Computed values

* La6In2N (Fm-3m), (111) surface, 11.6 Å film: HISS calculated bandgap energy 0.00 eV
* Mn$_{3}$N$_{2}$ (R$\bar{3}$c): r2SCAN meta-GGA calculated bandgap energy 0.00 eV
* BiBaK, (11$\bar{2}$0)-oriented film, about 12 Å thick, with Au for the outermost K: HSE06 hybrid DFT calculated bandgap energy 0.00 eV
* YCaS$_{2}$ (P4/mmm), (110) face, 11.0 Å film: DFT (PBEsol) calculated bandgap energy 0.00 eV
* RbCsH$_{2}$Cl$_{4}$ (I422), (100) face, 7.2 Å film: DFT-LDA calculated bandgap energy 5.07 eV
* Cu$_{3}$Ag$_{7}$ (P4/mmm), (101) face, 8.5 Å film: HISS calculated bandgap energy 0.00 eV
* lithium aluminum selenide (I-42d), (110)-oriented surface, 4.1 Å film: HSEsol calculated bandgap energy 4.03 eV; vs experiment: bulk LiAlSe2 (Pna21): band gap 3.6 eV (powder, optical band gap)
* Ag$_{2}$RhZr (I4/mmm), (100) face, 7.6 Å film: SG4 calculated bandgap energy 0.00 eV
* Zr2CrZn (P4/mmm): PBEsol+DMFT calculated bandgap energy 0.00 eV
* V$_{2}$GeO$_{6}$ (C2/m), (100) face, 13.8 Å film: HSE06 hybrid DFT (remark: doubtful) calculated bandgap energy 0.21 eV
* Zr2TaGe2 (P4/mbm), (100) surface, 10.4 Å film: DFT (PBEsol) calculated bandgap energy 0.00 eV
* Cd$_{2}$Mg$_{2}$Se$_{3}$Te (R3m): r2SCAN meta-GGA calculated bandgap energy 1.06 eV
* AlGaAsSb (Pmm2), (100) face, 18.8 Å film: HISS calculated bandgap energy 1.37 eV
* Al$_{2}$Pt$_{4}$YMg, (11$\bar{2}$0)-oriented film, about 9 Å thick (on the ordered crystal's own axes), with Cd for the outermost Mg: HISS calculated bandgap energy 0.00 eV
* Al$_{3}$RuTa$_{2}$ (P6$_{3}$/mmc), (10$\bar{1}$0) face, 8.8 Å film: HSE06 hybrid DFT calculated bandgap energy 0.00 eV
* ordered Mo$_{0.5}$W$_{0.5}$Pt$_{2}$ (C2/m): r2SCAN meta-GGA calculated bandgap energy 0.00 eV
* NbRhO$_{4}$ (P2/c), (001) face, 5.1 Å film: HSE06 hybrid DFT calculated bandgap energy 2.00 eV
* MgRb$_{2}$ClBr$_{3}$ (Immm): DFT (PBEsol) calculated bandgap energy 4.01 eV
* Na$_{2}$Co$_{2}$Ca$_{3}$BaN$_{2}$ (Fmmm): DFT (PBEsol) calculated bandgap energy 0.00 eV
* In$_{4}$NP$_{3}$, (11$\bar{2}$0)-oriented film, about 10 Å thick, with As for the outermost P: HSE06 hybrid DFT calculated bandgap energy 1.25 eV
* CrPd4Au4 (I4/mmm), (110) surface, 11.9 Å film: HSEsol (remark: not the ground state) calculated bandgap energy 0.00 eV
* CdHg4S5 (I-4): HSE06 hybrid DFT calculated bandgap energy 0.72 eV
* half-Heusler GaLiSi, (110) face, 16.4 Å film: HSE06 hybrid DFT calculated bandgap energy 0.00 eV
* RhPtPd2Ga2 (Pmc21), (110) surface, 3.6 Å film: HSE06 hybrid DFT calculated bandgap energy 0.00 eV
* Al$_{3}$Cu$_{4}$W (P4/mmm): HSE06 hybrid DFT calculated bandgap energy 0.00 eV
* Au3VSe4 (P-43m): TPSSh calculated bandgap energy 1.14 eV
* CaLaPdAu (F-43m), (110) surface, 5.1 Å film: HSE06 hybrid DFT calculated bandgap energy 0.00 eV
* MnCs$_{2}$Br$_{6}$ (Fm$\bar{3}$m), (110) face, 11.2 Å film: HSE06 hybrid DFT calculated bandgap energy 1.22 eV
* Ru$_{2}$CaAs$_{2}$ (I4/mmm), (100) face, 8.3 Å film: HSE06 hybrid DFT calculated bandgap energy 0.00 eV
* Sn$_{4}$TiSe$_{10}$ (C2/m), 2D slab, 1 layer: HISS calculated bandgap energy 1.05 eV
* SnAg$_{2}$Te$_{3}$ (Fdd2), (010) face, 6.8 Å film: r2SCAN meta-GGA calculated bandgap energy 0.00 eV; vs experiment: bulk SnAg2Te3 (phase not stated): band gap 0.08 eV (thermal gap, transport)
* HgAgCuSiS$_{4}$ (Pc): GW (G₀W₀@PBE) calculated bandgap energy 1.15 eV